Calculated properties

Q: What does DFT (PBEsol) give for KBr₂Cl [R3̄m]?
A: The static dielectric constant κ is 8.

Task: estimate the DFT (PBEsol) result for HfMoN [P4/nmm].
Answer: V/N 13 Å3/atom

Task: estimate the r2SCANh result for B₃As₂Sb [P3m1].
Answer: calculated Eg^dir 2.293 eV

Q: What does DFT (PBEsol) give for NbCoSi [F4̄3m]?
A: The calculated Eg^dir is 1.161 eV.

Task: estimate the DFT (r2SCAN) result for MnAu₅ [Cmmm].
Answer: magnetization M 0.7 μB per atom

Q: What does PET-MAD-S 1.6 (machine-learned potential) give for SrAgPdGe₂ [I4̄m2]?
A: The arithmetic mean of the Voigt and Reuss shear moduli is 31.80 GPa, the modulus of elasticity (Hill average) is 83.84 GPa, the stiffness matrix element C11 is 122.9 GPa, the stiffness matrix element C12 is 33.97 GPa, the stiffness matrix element C13 is 68.05 GPa and the stiffness matrix element C33 is 111.3 GPa.

Task: estimate the DFT (PBEsol) result for YAsS₂ [Cm].
Answer: heat of formation -1.3 eV/atom

Task: estimate the DFT (LDA) result for kesterite copper zinc tin sulphide (remark: without LO-TO splitting).
Answer: top zone-centre optical mode 352 cm⁻¹
Experiment gives it a highest zone-centre phonon of 352 cm⁻¹ (single crystal, polarised Raman scattering).

Q: What does OFR2 give for HgSnSe [Cmme] (external pressure of 6 GPa)?
A: The V/N is 23 Å3/atom.

Task: estimate the r2SCAN+rVV10 result for Zn₂ZrTiO₆ [R3].
Answer: heat of formation -2.8 eV/atom

Task: estimate the r2SCAN0 result for CdZnSe₂ [P4̄m2] (+2% (001) biaxial strain).
Answer: calculated Eg^dir 2.754 eV
When unstrained CdZnSe2 (alloy, F-43m) is measured, the band gap is 2.1 eV (experimental value quoted from Adachi's 2009 compilation).

Task: estimate the DFT (LDA) result for Na2ZnSiTe4 [I-4].
Answer: heat of formation -0.4 eV/atom

Q: What does PBEsol+DMFT give for Ba₂MnZn₂Sb₂O₂ [I4/mmm]?
A: The calculated band-gap energy is 0.0 eV.

Q: What does PET-OMat-S (machine-learned potential) give for ZrCuGa₅ [P4/mmm]?
A: The stiffness matrix element C44 is 32.76 GPa, the isotropic Poisson ratio (VRH) is 0.339, the polycrystalline P-wave velocity is 4.291 km s⁻¹, the transverse acoustic velocity vT in polycrystalline form is 2.116 km s⁻¹ and the Debye temperature derived from elastic moduli is 273.8 K.

Task: estimate the PET-OMat-S (machine-learned potential) result for Zn₃TeN₄ [I4̄2m].
Answer: lowest Γ-point phonon frequency excluding acoustic modes (imaginary reported as negative) 139.3 cm⁻¹

Q: What does PBEsol+U give for Mg2HgZnTeS3 [Cm]?
A: The electron effective mass m* is 0.16 mₑ.